DFT results

compound	space group	system	method	remark	formation energy [eV per atom]	experimental value
Ti3Nb2Cr3N8	Pm	-	MACE-MPA-0 (machine-learned potential)	-	-1.05	-
GeHf$_2$C$_2$Sn	Imm2	-	DFT-PBEsol	-	0.12	-
Sm$_2$Fe$_3$As$_4$	Ibam	-	DFT-PBE	-	-0.71	-
LiAgNiTe$_2$	C2/m	-	PET-OMat-S (machine-learned potential)	-	-0.08	-
WTiSSe$_3$	P3m1	-	MS2	doubtful: it includes the strain energy of another functional's geometry	-0.82	-
Ho2NiS4	Pnma	-	DFT-PBE	-	-1.71	-
Ga$_3$Se$_2$S	-	nanosheet	SevenNet-0 (machine-learned potential)	-	-0.62	-
scandium aluminate	R3c	-	SevenNet-l3i5 (machine-learned potential)	-	-3.23	-
GePb6C7	R3m	-	optB88-vdW	-	1.24	-
Pb$_3$C$_2$Ge	P3m1	-	DFT (LDA)	-	1.25	-
ordered SnSe$_{1.25}$S$_{0.75}$	Cm	Cm order with 50% unlike pairs	r²SCAN+D3(BJ)	doubtful: it includes the strain energy of another functional's geometry	-0.50	-
AgCuSn$_2$	P3m1	-	DFT-r2SCAN	doubtful: it includes the strain energy of another functional's geometry	0.06	-
Sc$_2$Ge$_2$S$_5$	P-3m1	-	DFT-PBE	doubtful: it includes the strain energy of another functional's geometry	-1.16	-
TaWGe2Si2	Cm	-	DFT-PBEsol	-	-0.31	-
InGa3N2Sb2	R3m	-	DFT (LDA)	-	0.07	-
zinc-blende gallium nitride	-	-	PET-MAD-S 1.6 (machine-learned potential)	-	-0.67	GaN (P63mc): formation enthalpy -37.7 kcal/mol, or -0.817 eV/atom (standard heat of formation extracted from N2 equilibrium pressure curve, equilibrium N2 pressure)
InGa$_2$PAs$_2$	I-4m2	-	DFT-PBEsol	-	-0.27	-
HfMoN2	P-3m1	P-3m1 order with 8% unlike pairs	DFT (LDA)	doubtful: it includes the strain energy of another functional's geometry	-1.25	-
Cd$_2$Bi	P-6m2	-	DFT-PBE	-	0.12	-
B27 iron monoboride	-	-	DFT-PBEsol	-	-0.43	formation enthalpy -71.2 kJ/mol (powder, 298 K)
NbMoN$_2$	P-6m2	-	DFT-PBEsol	doubtful: it includes the strain energy of another functional's geometry	-0.91	-
EuFe$_{12}$Co	Fm-3c	-	PBE+U	-	0.10	-
PtCu$_2$	P-3m1	-	DFT-PBEsol	-	-0.08	-
WSiAs	P4/nmm	-	DFT-r2SCAN	-	-0.05	-